1. AlBN2 (space group #156), biaxial ε∥ = -1.2%, (0001) plane: PW91 computed Eg (direct) 5.004 eV
2. LiBeP (space group #129), +1.5% equibiaxial strain in (001), other strain components zero: HSE computed Eg (direct) 2.299 eV
3. Al4PAs2Sb (space group R3m), +0.5% uniaxial strain along [0001]: DFT-LDA computed Eg (direct) 0.629 eV
4. alpha-NaS (space group #189), P = 2 GPa: HSE06@PBE computed Eg (direct) 2.838 eV
5. Al4As3P (space group P-43m): GW (G₀W₀@PBE) computed Eg (direct) 1.888 eV
6. BaCdBiF (space group #129), uniaxial [001] strain of -1%: r²SCAN computed Eg (direct) 0.445 eV
7. KAgAlF5 (space group #47), [001], [100] shear strain component = +1.12%: GGA-PBEsol computed Eg (direct) 3.193 eV
8. 1T-SnSe2 (space group #164), uniaxial [1-100] strain of +2%: GW (G₀W₀@PBE) computed Eg (direct) 1.101 eV; vs measured: unstrained SnSe2 (CdI2 type (C6), P-3m1): smallest direct gap = 1.62 eV (direct transition, optical absorption)
9. CdZrCSe (space group P3m1): HSE06@PBE computed Eg (direct) 1.694 eV
10. YScGaN3 (space group #156): GW (G₀W₀@PBE) computed Eg (direct) 2.585 eV
11. InGaS2 (space group R3m), +2% biaxial strain in the (0001) plane, other dimensions held: HSE06@PBE computed Eg (direct) 1.246 eV
12. AgYSe2 (space group P3m1), on the lattice of AgBiSe2: HSE06@PBE computed Eg (direct) 1.960 eV
13. ScGaBN3 (space group P-3m1), on the lattice of ScAlBN3: LAK computed Eg (direct) 1.224 eV
14. K2PbGeO4 (space group C2): GGA-PBEsol computed Eg (direct) 2.969 eV
15. Cd3SeTe2 (space group #156): HSE06@PBE computed Eg (direct) 0.921 eV
16. Hf3TiO8 (space group P-4m2), on the lattice of Hf3ZrO8: r2SCAN0 computed Eg (direct) 4.852 eV
17. wurtzite-stannite Li2CdGeS4: GLLB-SC computed Eg (direct) 4.098 eV; vs measured: band gap = 3.15 eV
18. BaFCl (space group #216): PBE0 computed Eg (direct) 8.646 eV
19. K4BeP2 (space group R-3m): HSE06@PBE computed Eg (direct) 1.798 eV
20. ordered Cd0.5Hg0.5CS3 (space group #148): GGA-PBE computed Eg (direct) 0.912 eV
21. ordered W0.5Mo0.5S2 (space group #187), P = 6 GPa: PBEsol0 computed Eg (direct) 3.061 eV; vs measured: W0.5Mo0.5S2 (alloy, 2H, P63/mmc) at ambient pressure: smallest direct gap = 1.94 eV (80 K, reflectance spectroscopy)
22. SnS2 (space group I-42d): revPBE computed Eg (direct) 1.841 eV; vs measured: SnS2 (CdI2 type (C6), P-3m1): smallest direct gap = 2.88 eV (direct transition, optical absorption)
23. NaLaSn2O6 (space group #121), biaxial ε∥ = +2%, (110) plane: HSE06@PBE computed Eg (direct) 3.280 eV
24. ordered LiTa0.5Nb0.5O3 (space group #148), uniaxial strain ∥ [1-100]: +2.4%, transverse dimensions constant: HSE06@PBE computed Eg (direct) 4.746 eV